compound	space group	case	functional	remark	calculated electronic band gap [eV]	lab value
Ba-Y-Zn-Ag compound BaYZn3Ag	Cc, monoclinic	-	PBEsol	-	0.0	-
WNb2C3	Amm2	-	HSE06	-	0.0	-
TaWInC (tantalum tungsten indium carbide)	P-6m2, hexagonal	-	HSE06	-	0.0	-
YScO3	R3c	-	DD-r2SCANH	-	7.1	YScO3 (amorphous): band gap 6.0 eV (film)
Hg6SeTe5	P3m1, trigonal	-	HSE06	-	0.0	-
CdMg4S4Se	I-4m2	-3% biaxial strain in the (110) plane	HSE06	-	3.6	-
InPSSe3	P1, triclinic	-	r2SCANh	-	2.7	-
Hg2SeTe	R3m	+1.5% biaxial strain in the (11-20) plane	HSE06	-	0.0	-
Pt-Zn-Ga compound Pt2ZnGa2	P-3m1, trigonal	-	MS0	-	0.0	-
ScAl5N6	P-4m2	+1.6% biaxial strain in the (110) plane, other dimensions held	HSE06	-	3.8	-
Ge2Se3	R-3m, rhombohedral	-	r2SCAN+rVV10	-	0.0	Ge2Se3 (amorphous): optical gap 1.8 eV
NaBa2AgBr6 (sodium barium silver bromide)	R3, rhombohedral	at 1 GPa	r2SCAN	-	3.6	-
iodine monochloride	P2_1/c, monoclinic	-	vdW-DF-cx	-	1.4	-
Ta-Pt compound TaPt2	Immm, orthorhombic	at 3 GPa	r2SCAN	-	0.0	-
WMoIrAl	Pmmm	-	HISS	-	0.0	-
MgBeSi2P4	I-4, tetragonal	-	HSE06	-	2.0	-
Li2BaTiO4	I-42m	-	HSE06	-	6.1	-
VFe3Se4	P-43m	-	r2SCAN+SOC	doubtful: so small a gap may close between the k-points	0.1	-
KNaLiSb (potassium sodium lithium antimonide)	R3m, rhombohedral	-	HSE06	-	0.7	-
AlGaAsSb	Pmm2, orthorhombic	-1.5% (001) biaxial strain, out-of-plane dimension fixed	AM05	-	0.3	-
SnSi5C6	P-4m2, tetragonal	-	r2SCAN+D3(BJ)	-	1.4	-
CaIrB (calcium iridium boride)	P-6m2, hexagonal	-	r2SCAN	-	0.0	-
Ga3InNAs3	Pm, monoclinic	+2% biaxial strain parallel to (010)	r2SCAN+D3(BJ)	-	0.0	-
Al3B2Sb5	Imm2, orthorhombic	-	PBEsol	doubtful: the gap is so narrow that the bands may be crossed or inverted	0.1	-
La3AlO (lanthanum aluminum oxide)	Pm-3m, cubic	-	HISS	-	0.0	-
Au2AgPdIn2	C2	-	HSE06	-	0.0	-
ilmenite-type NiMnO3	R-3, rhombohedral	-3% (0001) biaxial strain, out-of-plane dimension fixed	ωB97X	-	8.4	NiMnO3 (rhombohedral, R-3): band gap 2.2 eV (nanostructure, UV-visible absorption)
NaInTiF6 (sodium indium titanium fluoride)	P312, trigonal	-	GW (G₀W₀@HSE06)	-	6.4	-
Co-Al-Ga compound Co3Al2Ga	P-3m1, trigonal	-	PBEsol	-	0.0	-
Sn4Se5S3	Cm, monoclinic	-	HSE06	-	1.2	-
Al4N3P	P3m1, trigonal	-	PBEsol	-	0.0	-
Na2LiO3 (sodium lithium oxide)	Cm, monoclinic	-	AK13	-	4.1	-